First-principles data

Crystal	Space group	Case	Theory	Volume [A^3/atom]	experiment
MgV2S4O2	No. 8	-	PET-OMAD-S (machine-learned potential)	18.8	-
Nb6W	No. 12	-	N12	17.4	-
Sc3SeS2	No. 63	-	GGA-PBEsol	18.2	-
Cd2Ga2S5	P-3m1	-	rVV10	22.2	-
BeZnS2	No. 8	-	GGA-PBEsol	16.5	-
double perovskite Ba2CdWO6	-	-	PET-OMAD-S+D3(BJ) (machine-learned potential)	14.2	-
MoPd4	I4/m	+1% biaxial strain in the (001) plane	HSE	14.8	-
Cu2CdGeS2Te2	No. 42	-	HSE	24.3	-
CsRbSc2O4	No. 187	-	GGA-PBEsol	15.0	-
ZrPt3S3Se5	No. 6	-	r2SCAN+D3(BJ)	21.7	-
TaNbCuAl3	No. 160	+2% uniaxial strain along [1-100]	HSE	15.1	-
PtGeSi	No. 129	-	GGA-PBEsol	17.0	-
RbNaZnO2	No. 15	-	r²SCAN	15.6	-
Rb4IrO4	No. 12	-	GGA-PBEsol	21.1	-
Ba2LaNdN2	No. 99	-	MACE-MPA-0 (machine-learned potential)	34.1	-
WInO4	Cmmm	+2% biaxial strain in the (001) plane	MS-PBEl	12.6	-
Rb3VO4	I-42m	-	LDA+U	21.0	-
Nb4W	No. 2	-	PET-OMat-S (machine-learned potential)	17.8	-
Na2TeF6	P-31m	-	LDA+U	13.9	-
Mg2CuGaSe4	I-42m	-	GGA-PBEsol	23.7	-
Ta2CrCo	No. 225	-	GAM	14.6	-
AgInTe2O8	C2/m	-1.5% biaxial strain in the (001) plane	r²SCAN	15.8	-
alpha-CdP2	-	+1.2% biaxial strain in the (001) plane	r²SCAN	23.7	unstrained CdP2 (Pna21): volume 23.07 Å³/atom (diffraction)
Pb4SnSe3Te2	No. 160	-	r²SCAN	31.1	-